Calculated properties

r²SCAN+D3(BJ) gives 2H-tungsten disulphide (uniaxial strain ε = -1% along [1-100]) a volume of 17.9 Å³/atom. Experiment gives unstrained WS2 (P63/mmc) a volume of 17.68 Å³/atom (diffraction).
DFT (PBEsol) gives magnesium tin selenide (MgSn4Se5) [No. 166] a volume of 25.3 Å³/atom.
SevenNet-0 (machine-learned potential) gives zirconium monoarsenide (ZrAs) [No. 194] (NiAs-type starting geometry) a volume of 20.8 Å³/atom.
DFT (r2SCAN) predicts that RuTeSe [No. 31] has a volume of 20.8 Å³/atom.
r²SCAN+rVV10 predicts that tungsten(VI) oxytetrachloride (WOCl4) [No. 79] (biaxially strained by +0.5% in the (001) plane) has a volume of 23.3 Å³/atom. Experiment gives unstrained WOCl4 (I4) a volume of 23.94 Å³/atom (diffraction).
r²SCAN+SOC predicts that NaGaSnS4 [I-4] has a volume of 26.0 Å³/atom.
DFT (r2SCAN) predicts that B4P2AsSb [No. 115] has a volume of 13.6 Å³/atom.
hybrid DFT (HSE06) gives barium silver tin sulfide (BaAg2SnS4) [No. 23] a volume of 25.6 Å³/atom. Measurements on BaAg2SnS4 (I222) find a volume of 24.78 Å³/atom (diffraction).
r²SCAN+D3(BJ) predicts that GaCl [Cmcm] (remark: doubtful: it relaxed to a cell whose proportions differ from the given one's by over 8%) has a volume of 25.3 Å³/atom.
PET-OMAD-S (machine-learned potential) predicts that Sc2MoAl2Ga intermetallic [No. 12] has a volume of 17.5 Å³/atom.
PET-MAD-S 1.6+D3(BJ) (machine-learned potential) gives Rb2ZrCl2Br4 [C2/m] a volume of 31.3 Å³/atom.
rSCAN gives Pb3SSe2 [No. 164] a volume of 28.4 Å³/atom.
MACE-MPA-0 (machine-learned potential) predicts that Cd2CoSn intermetallic [No. 194] has a volume of 19.0 Å³/atom.
DFT (r2SCAN) gives HfNbAsP [No. 187] a volume of 17.9 Å³/atom.
DFT-LDA gives sodium metaaluminate (NaAlO2) [No. 122] a volume of 11.7 Å³/atom.
DFT (PBEsol) gives HfPtCu2 [P4/mmm] a volume of 14.8 Å³/atom.
DFT (PBEsol) predicts that 2H-YCuO2 [P63/mmc] (+0.8% biaxial strain in the (10-10) plane) has a volume of 15.2 Å³/atom.
PBEsol+D3(BJ) gives CaBiO2Cl [No. 11] a volume of 18.6 Å³/atom.
DFT (PBEsol) gives CdGeAsSb [No. 9] a volume of 27.8 Å³/atom.
DFT (PBEsol) predicts that magnesium palladium silicide (Mg2Pd3Si) [No. 166] has a volume of 15.8 Å³/atom.
MACE-MPA-0 (machine-learned potential) predicts that SrAgPO4 [No. 82] has a volume of 18.5 Å³/atom.
optB88-vdW predicts that Pb3Cd2SeTe4 [No. 166] has a volume of 31.3 Å³/atom.
hybrid DFT (HSE06) gives Zr6CSb [No. 148] a volume of 20.9 Å³/atom.
MACE-MPA-0 (machine-learned potential) gives Ti2Pt2Ni2InAl [No. 115] (under 6 GPa) a volume of 14.4 Å³/atom.
DFT (r2SCAN) predicts that hafnium aluminum carbide (HfAlC2) [No. 123] (uniaxial strain ε = +2.4% along [001]) has a volume of 11.6 Å³/atom.
HSE06+D3(BJ) gives Ti3S3Se2Te [No. 146] (uniaxial strain ε = +3.6% along [0001]) a volume of 20.5 Å³/atom.
WC gives indium gallium aluminum phosphide (InGaAl2P4) [No. 38] a volume of 21.6 Å³/atom.
hybrid DFT (HSE06) gives tantalum monoarsenide (TaAs) [No. 109] a volume of 17.2 Å³/atom.
hybrid DFT (HSE06) gives La2AsTe [C2/m] a volume of 31.5 Å³/atom.
DFT (r2SCAN) gives w-BN [P63mc] (-1.2% uniaxial strain along [1-100]) a volume of 5.9 Å³/atom. Experiment gives unstrained BN (F-43m) a volume of 5.91 Å³/atom (diffraction).
MACE-MPA-0 (machine-learned potential) predicts that Sr2Ag2AsPO8 [Amm2] has a volume of 15.3 Å³/atom.
SevenNet-l3i5 (machine-learned potential) predicts that Ta4NiCo intermetallic [No. 97] (uniaxial strain ε = +1% along [001]) has a volume of 15.7 Å³/atom.